GeAsSe, nanosheet by r2SCAN meta-GGA → lattice constant a 5.068 Å, lattice constant b 10.25 Å, height between the outermost atoms 3.380 Å
Sn3Pb5S2Se2Te4 [P1] by MACE-MPA-0 (machine-learned potential) → shear modulus (Hill average) 15.21 GPa, Young's modulus (Hill average) 39.33 GPa, highest zone-centre vibration of the computed cell 167.2 cm⁻¹, energy of mixing from Pb4SSeTe2 and Sn4SSeTe2 in the C2/m structure 2.682 meV/atom, Poisson's ratio (Hill average) 0.293, longitudinal speed of sound in a polycrystal 2.721 km/s
ordered In0.5Ga0.5S0.5Se0.5 [#160], lead-on-indium substitution, 1/7 substitution by DFT-LDA (remark: doubtful: it includes the strain energy of another functional's geometry) → substitution energy 1.61 eV
Zn2PI [R3m], sheet, 3 layers by rev-vdW-DF2 (remark: doubtful: the result may have an error that comes from the set-up or the analysis) → electron affinity 3.31 eV
SrPd2As2 (100) surface [#139], film thickness 4.4 Å by DFT-LDA → density of states within about 0.2 eV of the Fermi level 0.431 states/eV per atom
W3CrMo2N6 [#146] by optB86b-vdW (remark: doubtful: it includes the strain energy of another functional's geometry) → energy of formation -0.52 eV per atom
half-Heusler TiNiSi (110) surface, film thickness 9.8 Å by DFT (PBEsol) → surface energy 2.62 J/m²
rock-salt RbH [Fm-3m], (110) surface, 6.3 Å film by DFT (PBEsol) → calculated smallest direct gap 2.143 eV [observed: bulk RbH (Fm-3m): band gap = 4.91 eV (powder, optical transmission)]
WSSe [#160], nanosheet, N = 2 layers by HSE06@PBE (remark: doubtful) → ionization potential 5.81 eV
InGa2P3 [#156], neutral oxygen interstitial, pure-element reservoirs, 24-atom supercell by WC (remark: doubtful: it includes the strain energy of another functional's geometry) → defect formation energy -1.33 eV
HfGeO4 [I-4m2], (100) surface, 5.7 Å film by DFT (PBEsol) → surface energy 0.89 J/m²
InTaO4, (001) film, about 8 Å thick, with Te for the outermost O by DFT (PBEsol) → electron affinity 4.61 eV
MnInV2O8 [C2/m] by r2SCAN meta-GGA (remark: doubtful: the run may have ended in a false, metastable or unconverged electronic or spin state) → largest spin moment on one atom 2.227 μB
TiMoSi2 [Pmn21] by SevenNet-l3i5 (machine-learned potential) (remark: without LO-TO splitting) → top optical phonon 421 cm⁻¹
ordered Pb2Hf0.5Ti0.5SnO6 [#107] by LAK (remark: doubtful: it includes the strain energy of another functional's geometry) → energy of mixing from Pb2TiSnO6 and Pb2HfSnO6 in the P4mm structure 0.664 meV/atom
LaSi2NbO8 [#119] by DFT (PBEsol) (remark: doubtful) → hole mass (harmonic mean over directions) 1.248 m_e
fluorite-type SrCl2 by DFT (PBE) → volume 29.5 Å³ per atom [observed: volume = 28.30 Å³/atom (diffraction)]
YCI, neutral vacancy on the carbon sublattice in a sheet, pure-element reservoirs, 24-atom supercell by DFT (PBEsol) → defect formation energy 0.38 eV
GaAlPSb [Cm], neutral Al-on-Ga antisite, under -1.5% of biaxial strain in the (10-10) plane (on the ordered crystal's own axes), 36-atom cell, from the pure elements by DFT-LDA (remark: doubtful: it includes the strain energy of another functional's geometry) → defect formation energy -0.06 eV
bcc Fe (001) surface [#229], film thickness 9.9 Å by DFT (PBE) → net moment 2.54 μB per atom
Hg2STe [Pmn21] by DFT (PBEsol) → density 7.824 g/cm³, mean distance to the nearest neighbour 2.605 Å, lattice constant a 4.378 Å, lattice constant b 7.586 Å, lattice constant c 7.168 Å, mean distance from Te to its 4 nearest neighbours 2.799 Å
As2SSe2, P substituting for S (1-fold site) in a sheet, 16.7% P by AM05 → calculated widest gap near the Fermi level 0.805 eV, calculated gap between filled and empty levels 0.000 eV
LiInO2 [#166], nitrogen-on-oxygen substitution, 1/14 substitution by DFT (PBE) → net spin moment of the cell 1 μB, largest spin moment on one atom 0.620 μB
Li2O (111) surface [#225], film thickness 16.0 Å by DFT (PBEsol) → electron affinity 1.00 eV